{"formula": "Mo5Ta3", "sg": "I4/mmm, #139", "xc": "SevenNet-0 (machine-learned potential)", "second-order elastic constant C44 [GPa]": 31.97, "VRH Poisson's ratio": 0.422, "isotropic aggregate V_P [km s⁻¹]": 4.654, "polycrystalline transverse sound velocity [km s⁻¹]": 1.710, "elastic Debye temperature θ_D [K]": 226.1}
{"formula": "IrNi2Rh", "sg": "I-4m2, #119", "xc": "SevenNet-0 (machine-learned potential)", "second-order elastic constant C44 [GPa]": 105.5, "VRH Poisson's ratio": 0.401, "isotropic aggregate V_P [km s⁻¹]": 5.149, "polycrystalline transverse sound velocity [km s⁻¹]": 2.098, "elastic Debye temperature θ_D [K]": 303.1}
{"formula": "HfIr2Sc", "sg": "P4/mmm, #123", "xc": "PET-MAD-S 1.6 (machine-learned potential)", "second-order elastic constant C44 [GPa]": 73.62, "VRH Poisson's ratio": 0.339, "isotropic aggregate V_P [km s⁻¹]": 3.991, "polycrystalline transverse sound velocity [km s⁻¹]": 1.972, "elastic Debye temperature θ_D [K]": 255.4}
{"formula": "Br2Cl4Rb2Zr", "sg": "I4/m, #87", "xc": "PET-MAD-S 1.6+D3(BJ) (machine-learned potential)", "second-order elastic constant C44 [GPa]": 8.17, "VRH Poisson's ratio": 0.302, "isotropic aggregate V_P [km s⁻¹]": 2.634, "polycrystalline transverse sound velocity [km s⁻¹]": 1.404, "elastic Debye temperature θ_D [K]": 149.8}
{"formula": "Cd2Hg4S5Te", "sg": "P3, #143", "xc": "Stillinger-Weber (force field)", "second-order elastic constant C44 [GPa]": 23.96, "max. Γ phonon freq. (computed cell) [cm⁻¹]": 357.4, "VRH Poisson's ratio": 0.311, "isotropic aggregate V_P [km s⁻¹]": 3.737, "polycrystalline transverse sound velocity [km s⁻¹]": 1.957, "elastic Debye temperature θ_D [K]": 219.2}
{"formula": "Mo3N6W2Zr", "sg": "P312, #149", "xc": "MACE-MPA-0 (machine-learned potential)", "second-order elastic constant C44 [GPa]": 169.5, "VRH Poisson's ratio": 0.302, "isotropic aggregate V_P [km s⁻¹]": 7.347, "polycrystalline transverse sound velocity [km s⁻¹]": 3.916, "elastic Debye temperature θ_D [K]": 597.0}
{"formula": "S2SeTe2Zn5", "sg": "I-4m2, #119", "xc": "Stillinger-Weber (force field)", "second-order elastic constant C44 [GPa]": 36.25, "VRH Poisson's ratio": 0.329, "isotropic aggregate V_P [km s⁻¹]": 5.093, "polycrystalline transverse sound velocity [km s⁻¹]": 2.570, "elastic Debye temperature θ_D [K]": 297.4}
{"formula": "Cs2MgI4", "sg": "I4/mmm", "xc": "MACE-MPA-0 (machine-learned potential)", "second-order elastic constant C44 [GPa]": 5.51, "VRH Poisson's ratio": 0.287}
{"formula": "GaY3Zn2", "sg": "P4/mmm, #123", "xc": "PET-OMAD-S (machine-learned potential)", "second-order elastic constant C44 [GPa]": 47.71, "VRH Poisson's ratio": 0.276, "isotropic aggregate V_P [km s⁻¹]": 4.211, "polycrystalline transverse sound velocity [km s⁻¹]": 2.341, "elastic Debye temperature θ_D [K]": 277.7}
{"formula": "Au2Mg4Sn", "sg": "R-3m, #166", "xc": "PET-MAD-S 1.6 (machine-learned potential)", "second-order elastic constant C44 [GPa]": 23.46, "VRH Poisson's ratio": 0.352, "isotropic aggregate V_P [km s⁻¹]": 3.579, "polycrystalline transverse sound velocity [km s⁻¹]": 1.713, "elastic Debye temperature θ_D [K]": 208.8}
{"formula": "As2CdCs2Mg", "sg": "P-4m2, #115", "xc": "PET-OMat-S (machine-learned potential)", "second-order elastic constant C44 [GPa]": 9.19, "VRH Poisson's ratio": 0.212, "isotropic aggregate V_P [km s⁻¹]": 2.725, "polycrystalline transverse sound velocity [km s⁻¹]": 1.647, "elastic Debye temperature θ_D [K]": 169.3}
{"formula": "Ag3AlGa2Se6", "sg": "I-4, #82", "xc": "PET-OMat-S (machine-learned potential)", "second-order elastic constant C44 [GPa]": 22.69, "VRH Poisson's ratio": 0.348}
{"formula": "CoFe5Ni2Pd2", "sg": "P4/mmm, #123", "xc": "MACE-MPA-0 (machine-learned potential)", "second-order elastic constant C44 [GPa]": 101.7, "VRH Poisson's ratio": 0.324}
{"formula": "AuCuIn4", "sg": "P4/mmm, #123", "xc": "MACE-MPA-0 (machine-learned potential)", "second-order elastic constant C44 [GPa]": 18.68, "VRH Poisson's ratio": 0.350, "isotropic aggregate V_P [km s⁻¹]": 3.067, "polycrystalline transverse sound velocity [km s⁻¹]": 1.474, "elastic Debye temperature θ_D [K]": 172.4}
{"formula": "F6Rb3Rh", "sg": "P-3m1, #164", "xc": "PBEsol", "second-order elastic constant C44 [GPa]": 5.94, "max. Γ phonon freq. (computed cell) [cm⁻¹]": 513.9, "VRH Poisson's ratio": 0.237, "isotropic aggregate V_P [km s⁻¹]": 2.594, "polycrystalline transverse sound velocity [km s⁻¹]": 1.523, "elastic Debye temperature θ_D [K]": 179.4}
{"formula": "AuNi2Sn", "sg": "I4/mmm, #139", "xc": "PET-OMat-S (machine-learned potential)", "second-order elastic constant C44 [GPa]": 69.13, "VRH Poisson's ratio": 0.388}
{"formula": "Pt3Ni4", "sg": "R-3m", "xc": "MEAM (force field)", "second-order elastic constant C44 [GPa]": 66.33, "VRH Poisson's ratio": 0.352, "isotropic aggregate V_P [km s⁻¹]": 4.666, "polycrystalline transverse sound velocity [km s⁻¹]": 2.228, "elastic Debye temperature θ_D [K]": 317.0}
{"formula": "KTe2Zr", "sg": "R3m, #160", "xc": "MACE-MPA-0 (machine-learned potential)", "second-order elastic constant C44 [GPa]": 20.11, "VRH Poisson's ratio": 0.277, "isotropic aggregate V_P [km s⁻¹]": 3.276, "polycrystalline transverse sound velocity [km s⁻¹]": 1.821, "elastic Debye temperature θ_D [K]": 189.7}
{"formula": "S8Si3Zr", "sg": "P-3m1, #164", "xc": "LDA", "second-order elastic constant C44 [GPa]": 12.71, "max. Γ phonon freq. (computed cell) [cm⁻¹]": 516.4, "VRH Poisson's ratio": 0.252}
{"formula": "Ni2PtZn3Zr3", "sg": "P-62m, #189", "xc": "SevenNet-0 (machine-learned potential)", "second-order elastic constant C44 [GPa]": 30.69, "VRH Poisson's ratio": 0.426, "isotropic aggregate V_P [km s⁻¹]": 4.376, "polycrystalline transverse sound velocity [km s⁻¹]": 1.568, "elastic Debye temperature θ_D [K]": 208.9}
{"formula": "Au7Cu2", "sg": "P-31m, #162", "xc": "PET-OMAD-S (machine-learned potential)", "second-order elastic constant C44 [GPa]": 25.62, "max. Γ phonon freq. (computed cell) [cm⁻¹]": 171.9, "VRH Poisson's ratio": 0.430, "isotropic aggregate V_P [km s⁻¹]": 3.301, "polycrystalline transverse sound velocity [km s⁻¹]": 1.156, "elastic Debye temperature θ_D [K]": 155.6}
{"formula": "Cs5CuSb2", "sg": "R-3m, #166", "xc": "MACE-MPA-0+D3(BJ) (machine-learned potential)", "second-order elastic constant C44 [GPa]": 2.99, "VRH Poisson's ratio": 0.343, "isotropic aggregate V_P [km s⁻¹]": 2.161, "polycrystalline transverse sound velocity [km s⁻¹]": 1.058, "elastic Debye temperature θ_D [K]": 101.1}
{"formula": "La5Pb3Zn", "sg": "P6_3/mcm, #193", "xc": "SevenNet-0 (machine-learned potential)", "second-order elastic constant C44 [GPa]": 8.88, "VRH Poisson's ratio": 0.400, "isotropic aggregate V_P [km s⁻¹]": 2.645, "polycrystalline transverse sound velocity [km s⁻¹]": 1.079, "elastic Debye temperature θ_D [K]": 114.0}
{"formula": "Hf2Se6Zr", "sg": "P-31m, #162", "xc": "SevenNet-0+D3(BJ) (machine-learned potential)", "second-order elastic constant C44 [GPa]": 11.07, "VRH Poisson's ratio": 0.270}
{"formula": "CuPt2Y", "sg": "I4/mmm, #139", "xc": "MACE-MPA-0 (machine-learned potential)", "second-order elastic constant C44 [GPa]": 56.20, "VRH Poisson's ratio": 0.340, "isotropic aggregate V_P [km s⁻¹]": 4.033, "polycrystalline transverse sound velocity [km s⁻¹]": 1.988, "elastic Debye temperature θ_D [K]": 256.7}
{"formula": "Hf3InZn2", "sg": "P4/mmm, #123", "xc": "PET-OMat-S (machine-learned potential)", "second-order elastic constant C44 [GPa]": 66.11, "VRH Poisson's ratio": 0.320, "isotropic aggregate V_P [km s⁻¹]": 3.751, "polycrystalline transverse sound velocity [km s⁻¹]": 1.930, "elastic Debye temperature θ_D [K]": 240.0}
{"formula": "Cu3Pt5", "sg": "R-3m, #166", "xc": "EAM (force field)", "second-order elastic constant C44 [GPa]": 54.46, "VRH Poisson's ratio": 0.374, "isotropic aggregate V_P [km s⁻¹]": 4.115, "polycrystalline transverse sound velocity [km s⁻¹]": 1.846, "elastic Debye temperature θ_D [K]": 261.1}
{"formula": "Ba2CoLa2O12Te2", "sg": "R-3, #148", "xc": "r2SCAN", "second-order elastic constant C44 [GPa]": 49.98, "max. atomic spin moment m_s [Bohr magnetons]": 2.635, "VRH Poisson's ratio": 0.295, "isotropic aggregate V_P [km s⁻¹]": 5.130, "polycrystalline transverse sound velocity [km s⁻¹]": 2.767, "elastic Debye temperature θ_D [K]": 383.8, "observed": "ordered moment 0.63 μB (for Co, 1.6 K, powder neutron diffraction)"}
{"formula": "CoMn2Ni", "sg": "I-4m2, #119", "xc": "PET-OMat-S (machine-learned potential)", "second-order elastic constant C44 [GPa]": 136.9, "VRH Poisson's ratio": 0.211, "isotropic aggregate V_P [km s⁻¹]": 5.604, "polycrystalline transverse sound velocity [km s⁻¹]": 3.393, "elastic Debye temperature θ_D [K]": 499.6}
{"formula": "K2MgSnTe4", "sg": "I-42m, #121", "xc": "PET-OMat-S+D3(BJ) (machine-learned potential)", "second-order elastic constant C44 [GPa]": 10.36, "VRH Poisson's ratio": 0.250, "isotropic aggregate V_P [km s⁻¹]": 2.843, "polycrystalline transverse sound velocity [km s⁻¹]": 1.641, "elastic Debye temperature θ_D [K]": 169.4}
{"formula": "Cl6MnRbV", "sg": "P312, #149", "xc": "SevenNet-l3i5 (machine-learned potential)", "second-order elastic constant C44 [GPa]": 7.12, "VRH Poisson's ratio": 0.313, "isotropic aggregate V_P [km s⁻¹]": 3.353, "polycrystalline transverse sound velocity [km s⁻¹]": 1.749, "elastic Debye temperature θ_D [K]": 188.3}
{"formula": "BiPd4Pt4", "sg": "I4/mmm, #139", "xc": "PET-MAD-S 1.6 (machine-learned potential)", "second-order elastic constant C44 [GPa]": 50.25, "VRH Poisson's ratio": 0.390, "isotropic aggregate V_P [km s⁻¹]": 3.746, "polycrystalline transverse sound velocity [km s⁻¹]": 1.589, "elastic Debye temperature θ_D [K]": 211.9}